Ga<sub>2</sub>TeSe<sub>2</sub> (space group P1) was studied in HSEsol, where its calculated minimum direct band gap equals 1.922 eV.
Na<sub>2</sub>TaVS<sub>4</sub> (space group P-6) was studied in MACE-MPA-0 (machine-learned potential), where its formation energy per atom equals -1.1 eV/atom.
Sc<sub>4</sub>ZnC<sub>2</sub>Pb (space group P-6m2) was studied in DFT (r2SCAN), where its calculated electronic band gap equals 0.0 eV.
Within DFT (PBEsol), Al<sub>3</sub>In<sub>3</sub>Se<sub>2</sub>S<sub>4</sub> (space group P1) (remark: doubtful: the gap is so narrow that the bands may be inverted) is found to have a CBM effective mass of 0.25 m₀.
MoZn<sub>4</sub>Cd<sub>2</sub> (space group I4/mmm) was studied in DFT (PBEsol), where its elastic stiffness c44 equals 64.87 GPa, its ν<sub>VRH</sub> equals 0.295, its polycrystalline longitudinal sound velocity equals 4.522 km/s, its isotropic aggregate V<sub>S</sub> equals 2.436 km/s and its Debye characteristic temperature from elastic data equals 312.6 K.
Within MACE-MPA-0 (machine-learned potential), NbCrPt<sub>6</sub> (space group P4/mmm) is found to have a formation energy per atom of -0.4 eV/atom.
MgV<sub>2</sub>O<sub>5</sub> (space group Cmcm) (at 9 GPa) was studied in PBEsol+DMFT, where its long-time d-shell moment in the paramagnet (maximum over sites) equals 1.006 Bohr magnetons and its maximum instantaneous local moment of a d shell equals 1.591 Bohr magnetons.
Within PET-OMAD-S (machine-learned potential), TaAl<sub>6</sub> (space group C2/m) is found to have a shear modulus (VRH average) of 45.93 GPa, a Young's modulus (Voigt–Reuss–Hill average) of 118.9 GPa, a ν<sub>VRH</sub> of 0.294, a polycrystalline longitudinal sound velocity of 5.628 km/s, an isotropic aggregate V<sub>S</sub> of 3.038 km/s and a Debye characteristic temperature from elastic data of 397.9 K.
Within WC, D019 MoIr<sub>3</sub> (-1% biaxial strain in the (0001) plane) (remark: doubtful: the average over energy may be far from the value at the Fermi level itself, and can even change the other way) is found to have an electronic density of states near the Fermi level (within about 0.2 eV) of 0.587 states/eV per atom.
Within hybrid DFT (HSE06), B19 WIr (space group Pmma) (+2.4% uniaxial strain along [001]) is found to have an electronic density of states near the Fermi level (within about 0.2 eV) of 0.517 states/eV per atom, a ΔE vs. the undeformed cell of 14.78 meV per atom and a σ (uniaxial, tension positive) of 12.88 GPa.
CsKH2I4 (space group I422) was studied in hybrid DFT (HSE06), where its calculated minimum direct band gap equals 4.649 eV and its hole effective mass m<sub>h</sub>* harmonically averaged over directions equals 0.921 m₀.
ZnO2 (space group Pa-3) (-1.5% uniaxial strain along [111]) was studied in RS-DDH (remark: doubtful: the k-points may have missed a band edge, or a crossing of bands), where its calculated electronic band gap equals 5.2 eV. As measured, ZnO2 (Pa-3) has a band gap of 4.6 eV (nanostructure, optical absorption).
Within DFT (r2SCAN), YTiF<sub>6</sub> (space group Fm-3m) (+1% biaxial strain in the (110) plane) is found to have a magnetic moment per atom of 0.1 μ_B/atom.
Within AM05, a two-dimensional crystal of SnInBiTe<sub>4</sub> (+3% uniaxial strain along a shortest lattice vector) (remark: doubtful) is found to have a conduction band minimum below the vacuum level of 4.8 eV.
21H-carborundum (+1% biaxial strain in the (0001) plane) was studied in hybrid DFT (HSE06), where its volume equals 10 Å³/atom. When unstrained SiC (R3m) is measured, the volume is 10.36 Å³/atom (diffraction).
Within r2SCAN+rVV10, TiIr (space group P4/mmm) (+3.6% shear strain between [001] and [100]) is found to have an electronic density of states near the Fermi level (within about 0.2 eV) of 0.868 states/eV per atom, a Fermi velocity averaged over the Fermi surface of 4.532 10⁵ m/s, a ΔE vs. the undeformed cell of 4.940 meV per atom and a shear stress of 2.985 GPa.